Calculated properties

Within rMS-RPBEl, tetragonal Ti$_6$MoFe (space group I4/mmm) is found to have a computed band gap E$_g$ of 0.00 eV. rhombohedral Pt$_5$Ag$_3$ (space group R$\bar{3}$m) was studied in EAM (force field), where its Hill-averaged shear modulus G$_H$ equals 62.89 GPa, its Hill-averaged Young's modulus equals 173.1 GPa, its elastic modulus C$_{11}$ equals 347.7 GPa, its elastic modulus C$_{12}$ equals 200.7 GPa, its elastic modulus C$_{13}$ equals 176.3 GPa and its elastic modulus C$_{33}$ equals 304.3 GPa. trigonal NaAgBaCoV$_2$O$_8$ (space group P3m1) was studied in DFT (r2SCAN), where its net spin moment equals 0.21 μ_B/atom. When Ta2AlC (P63/mmc) is measured, the shear modulus is 121 GPa (211 MAX phase) and the Young's modulus is 292 GPa (polycrystal, experiment). Ta$_2$AlC MAX phase was studied in PET-MAD-S 1.6 (machine-learned potential), where its Hill-averaged shear modulus G$_H$ equals 102.5 GPa, its Hill-averaged Young's modulus equals 252.2 GPa, its elastic modulus C$_{11}$ equals 290.7 GPa, its elastic modulus C$_{12}$ equals 86.49 GPa, its elastic modulus C$_{13}$ equals 108.3 GPa and its elastic modulus C$_{33}$ equals 221.9 GPa. Within DFT (r2SCAN), In2Ga3As2Sb3 (space group R3m) (-0.8% biaxial strain in the (0001) plane) is found to have a cell volume per atom of 28.5 A^3/atom. hexagonal Hf$_2$AlO (space group P6$_3$/mmc) was studied in DFT (r2SCAN), where its cell volume per atom equals 15.4 A^3/atom. hexagonal dihafnium sulfide (space group P6$_3$/mmc) was studied in DFT (PBEsol), where its DOS within ~0.2 eV of E$_F$ equals 0.448 states/eV per atom. rhombohedral Hf$_3$Si$_2$O$_{10}$ (space group R$\bar{3}$m) was studied in DFT (r2SCAN), where its cell volume per atom equals 9.5 A^3/atom. Within DFT (PBEsol), tetragonal Ga$_2$S$_2$Te (space group I4$_1$md) (under biaxial strain of -2% in the (110) plane) is found to have a CBM effective mass of 0.36 mₑ. cubic ScHfIrCo (space group F$\bar{4}$3m) was studied in MACE-MPA-0 (machine-learned potential) (remark: without LO-TO splitting), where its highest optical phonon frequency at Γ equals 232 cm⁻¹. Within PBEsol+SOC, hexagonal MnNiGe (space group P6$_3$/mmc) is found to have a computed band gap E$_g$ of 0.00 eV. monoclinic C$_4$H$_7$I$_2$NTe$_2$ (space group Cc) (under uniaxial strain of +1.2% in the [001] direction) was studied in DFT (PBEsol), where its cell volume per atom equals 16.7 A^3/atom. Within DFT (r2SCAN), tetragonal KGaPbS$_4$ (space group I$\bar{4}$) (cell parameters taken from KGaSnS$_4$) is found to have an elastic modulus C$_{13}$ of 14.95 GPa, an elastic modulus C$_{33}$ of 24.22 GPa, an elastic modulus C$_{44}$ of 8.35 GPa, an isotropic Poisson ratio (VRH) of 0.311, a longitudinal sound velocity v$_l$ (polycrystalline) of 3.024 km/s and a polycrystalline shear wave velocity of 1.583 km/s. Within MACE-MPA-0 (machine-learned potential), tetragonal FeIr$_4$In$_3$ (space group P4/mmm) is found to have a Hill-averaged shear modulus G$_H$ of 50.74 GPa, a Hill-averaged Young's modulus of 139.9 GPa, an elastic modulus C$_{11}$ of 266.6 GPa, an elastic modulus C$_{12}$ of 120.8 GPa, an elastic modulus C$_{13}$ of 187.2 GPa and an elastic modulus C$_{33}$ of 211.1 GPa. V6MnCo (space group Amm2) was studied in hybrid DFT (HSE06) (remark: doubtful: it includes the strain energy of another functional's geometry), where its formation energy per atom equals 0.14 eV atom⁻¹. K2AgAuO2 (space group C2/m) was studied in hybrid DFT (HSE06), where its formation energy per atom equals -0.80 eV atom⁻¹. monoclinic As$_2$OS$_2$ (space group C2/m) was studied in r²SCAN+D3(BJ), where its formation energy per atom equals -0.49 eV atom⁻¹. trigonal TiSn$_2$SSe$_5$ (space group P3m1) (cell parameters taken from HfSn$_2$SSe$_5$) was studied in BEEF-vdW, where its computed smallest valence-to-conduction band gap at the same k-point equals 0.463 eV. Within DFT (r2SCAN), Fe5Al4Ge (space group P4/mmm) (remark: doubtful) is found to have a wavenumber of the lowest-lying optical phonon at the Brillouin zone centre (negative if imaginary) of 93.48 cm⁻¹. monoclinic PdSiSe$_3$ (space group C2/m) was studied in rev-vdW-DF2, where its CBM effective mass equals 0.32 mₑ. C15 NbCo$_2$ (space group Fd$\bar{3}$m) (under uniaxial strain of -1.2% in the [111] direction) was studied in r²SCAN-L, where its DOS within ~0.2 eV of E$_F$ equals 1.583 states/eV per atom, its elastic strain energy equals 2.196 meV atom⁻¹ and its stress along the uniaxial loading direction (positive for tension) equals -4.309 GPa. Within DFT (LDA), triclinic C$_8$H$_{12}$O$_4$ (space group P$\bar{1}$) (at 2 GPa) is found to have a computed band gap E$_g$ of 3.02 eV. Within DFT (PBEsol), tetragonal NbRu$_4$Al$_3$ (space group P4/mmm) is found to have a DOS within ~0.4 eV of E$_F$ of 0.559 states/eV per atom. orthorhombic Cu$_2$InBi (space group Pmm2) was studied in DFT (PBEsol), where its volumetric mass density equals 9.622 g/cm3, its nearest-neighbor distance averaged over all atoms equals 2.623 Å, its a equals 3.748 Å, its b equals 3.852 Å, its lattice constant c equals 5.389 Å and its avg. NN distance at the Cu site (10 neighbors) equals 2.957 Å. Within GAM, rhombohedral CoBiO (space group R$\bar{3}$m) is found to have a DOS within ~0.2 eV of E$_F$ of 0.779 states/eV per atom and a largest local spin magnetic moment μ$_{spin}$ of 2.430 μB. Within DFT (r2SCAN), Pt8Al (space group I4/mmm) (-2% uniaxial strain along [001]) is found to have an average Poisson strain of 0.866 %. Within hybrid DFT (HSE06), cubic MgHfPd$_2$ (space group Fm$\bar{3}$m) is found to have a computed band gap E$_g$ of 0.00 eV. monoclinic CaBiSe$_2$Br (space group C2/m) (cell parameters taken from CaBiS$_2$Br) was studied in hybrid DFT (HSE06), where its computed smallest valence-to-conduction band gap at the same k-point equals 2.759 eV. Within r²SCAN+D3(BJ)-ATM, Ge2H6O2Se (space group Cmcm) (on the lattice of Ge2H6O2S) (remark: doubtful) is found to have a CBM effective mass of 0.85 mₑ. Within LAK, orthorhombic hafnium diantimonide (space group Pnma) (remark: doubtful: it includes the strain energy of another functional's geometry) is found to have a formation energy per atom of -0.28 eV atom⁻¹. monoclinic Ba$_2$Zn$_2$Sn (space group C2/c) (cell parameters taken from Ba$_2$Au$_2$Sn) was studied in r²SCAN+rVV10, where its DOS within ~0.2 eV of E$_F$ equals 0.654 states/eV per atom. rhombohedral GeBi$_6$Te$_{10}$ (space group R$\bar{3}$m) (under biaxial strain of -3.6% in the (0001) plane) was studied in DFT (LDA), where its computed smallest valence-to-conduction band gap at the same k-point equals 0.842 eV.